Calculated properties

compound	space group	system	method	remark	result	measured
rhombohedral ordered In0.2Ga0.8P	R3m, #160	(11-20) slab, 7.8 Å thick	LAK	doubtful: it includes the strain energy of another functional's geometry	specific surface energy 0.81 J/m2	-
monoclinic Pd3Ni5	Pm, #6	Co(Pd) (next to 4 Ni and 8 Pd), dopant: Co, 16.7%	optB88-vdW	-	electronic DOS in a window of about ±0.4 eV centered on the Fermi energy 1.571 states/eV per atom; spin polarization near EF -68.10 %; net spin magnetic moment per cell 9.906 μB; largest atomic spin magnetic moment 1.875 μB	-
Ga4AlSbAs4	Cm	-	MACE-MPA-0 (machine-learned potential)	-	polycrystalline P-wave velocity 4.538 km/s; S-wave velocity of the polycrystalline material 2.486 km/s; Debye temperature derived from elastic moduli 283.4 K	-
orthorhombic SrCaVTaO6	Pmmm, #47	-	DFT (PBE)	-	net spin moment 0.20 Bohr magnetons per atom	-
orthorhombic ordered NbAs0.5P0.5	Pmm2, #25	(1 0 0) slab, 11.8 Å thick	PET-OMAD-S (machine-learned potential)	-	specific surface energy 2.38 J/m2	-
trigonal TiCrAlC	P-3m1, #164	-	MACE-MPA-0 (machine-learned potential)	without LO-TO splitting	maximum zone-center phonon frequency (no LO-TO splitting) 629 cm⁻¹	-
AlGaAs2	Cm	-	PET-MAD-S 1.6 (machine-learned potential)	-	cell volume per atom 22.9 Å^3/atom	-
rhombohedral NbSiC2	R3m, #160	(11-20) slab, 4.8 Å thick	DFT (PBE)	-	electron work function 4.27 eV	-
orthorhombic Ga3P2As	Imm2, #44	neutral Ga(As), 30-atom simulation cell, with respect to the elemental phases	DFT (PBEsol)	-	formation enthalpy 2.26 eV	-
rhombohedral GeSb2Se2Te2	R3m, #160	two-dimensional crystal, 1 layer thick	DFT-LDA	-	energy of cleavage 0.42 J/m2	-
TiNbSi2	Immm	(100) surface, 7.2 Å film	DFT (PBEsol)	doubtful: it includes the strain energy of another functional's geometry	specific surface energy 2.19 J/m2	-
NbTa2VSe8	P-1	-	DFT (r2SCAN)	not the ground state	net spin moment 0.26 Bohr magnetons per atom	-
zincblende GeC	F-43m, #216	N(C), 1/16 substitution	SevenNet-0 (machine-learned potential)	-	substitution energy -0.96 eV	-
beta-FeB	-	(0 0 1) slab, 4.0 Å thick	DFT (PBE)	-	electronic DOS in a window of about ±0.2 eV centered on the Fermi energy 0.388 states/eV per atom; spin polarization near EF -37.98 %; largest atomic spin magnetic moment 2.333 μB	-
alpha-PbO	P4/nmm, #129	two-dimensional crystal, 2 layers thick	vdW-DF-C09	-	electron affinity (EA) 2.32 eV	-
rhombohedral ordered Ge0.5Si0.5C	R3m, #160	(11-20) slab, hydrogen-terminated film, 6.3 Å thick	BLYP+D3	-	E_vac − E_VBM 4.65 eV	-
tetragonal ordered AlSb0.5As0.5	P-4m2, #115	Si(Al), 1/16 substitution	PET-MAD-S 1.6 (machine-learned potential)	-	substitution energy 1.09 eV	-
rhombohedral GeSi13	R3m, #160	neutral V(Si) (site 2 of 13), Si-rich limit, 42-atom supercell	MACE-MPA-0 (machine-learned potential)	-	formation enthalpy 2.68 eV	-
orthorhombic PbSnS2	Amm2, #38	(0 1 0) slab, 8.2 Å thick	HSE06@PBE	-	calculated energy band gap 1.72 eV	bulk PbSnS2 (Pnma): optical gap = 1.05 eV
WC-type MoN	-	(11-20) slab, 5.7 Å thick	PET-OMAD-S (machine-learned potential)	-	specific surface energy 1.99 J/m2	-
orthorhombic ordered AlP0.75As0.25	Amm2, #38	-	PET-MAD-S 1.6+D3(BJ) (machine-learned potential)	-	cell volume per atom 20.8 Å^3/atom	-
tetragonal Zr4CAs4	I4/mmm, #139	(1 0 0) slab, 4.6 Å thick	PET-OMat-S (machine-learned potential)	-	specific surface energy 0.58 J/m2	-
beta-ZrNCl	-	two-dimensional crystal, 2 layers thick	DFT-LDA	-	calculated direct band gap 2.073 eV	bulk ZrNCl (R-3m): smallest direct gap = 3.4 eV (at an unstated temperature, by optical absorption)
trigonal ZrTe2	P-3m1, #164	two-dimensional crystal, 4 layers thick	DFT-LDA	-	electronic DOS in a window of about ±0.2 eV centered on the Fermi energy 0.345 states/eV per atom	-
orthorhombic TiVGe4	F222, #22	-	SevenNet-0 (machine-learned potential)	-	compression modulus 127 GPa	-
ThWB4	Cmmm	Mn substituting for W, 1 in 4	PET-OMat-S (machine-learned potential)	-	substitution energy -0.11 eV	-
Ru4IrCu3Al6	Amm2	Sn substituting for Al (site 2 of 6), 16.7% Sn	optB88-vdW	-	electronic DOS in a window of about ±0.4 eV centered on the Fermi energy 0.529 states/eV per atom	-
In2GaSb3	Imm2	(010) surface, 6.8 Å film	PET-MAD-S 1.6 (machine-learned potential)	-	specific surface energy 0.51 J/m2	-
Ruddlesden–Popper K2NiF4	-	-	DFT (r2SCAN)	-	largest atomic spin magnetic moment 1.724 μB	ordered moment = 2 μB (K2NiF4 type, for Ni)
cubic perovskite KNiF3	-	O(F), dopant: O, 16.7%	hybrid DFT (HSE06)	not the ground state	calculated HOMO-LUMO energy gap ΔEHL 0.785 eV; net spin magnetic moment per cell 5 μB; largest atomic spin magnetic moment 1.916 μB	-
tetragonal ZnO	P4_2/mnm, #136	(1 0 0) slab, 8.3 Å thick	r2SCAN+D3(BJ)	-	specific surface energy 0.93 J/m2	-
beta-Sn	I41/amd	Al substituting for Sn, 12.5% Al	r2SCAN+rVV10	-	electronic DOS in a window of about ±0.4 eV centered on the Fermi energy 0.456 states/eV per atom	-